First-principles data

| Crystal | Symmetry | lab value | Functional | Result |
|---|---|---|---|---|
| zircon-type YAsO4 | I41/amd | volume 12.40 Å³/atom (diffraction) | HSE06 | average volume per atom 13.1 A^3/atom |
| ThAsTe2 | Cmcm | - | r²SCAN+rVV10 | formation energy from the elements -0.97 eV atom⁻¹ |
| Cs2YInCl6 | Fm-3m | - | r²SCAN+rVV10 | density ρ 3.23 g/cm³; decomposition energy (negative if stable) 50 meV atom⁻¹; cohesive energy of the solid 3.89 eV atom⁻¹ |
| Li2ZnCl4 | I-42m, No. 121 | - | r²SCAN+rVV10, for one domain at 0 K | magnitude of d33 along [001] 0.0 pC/N |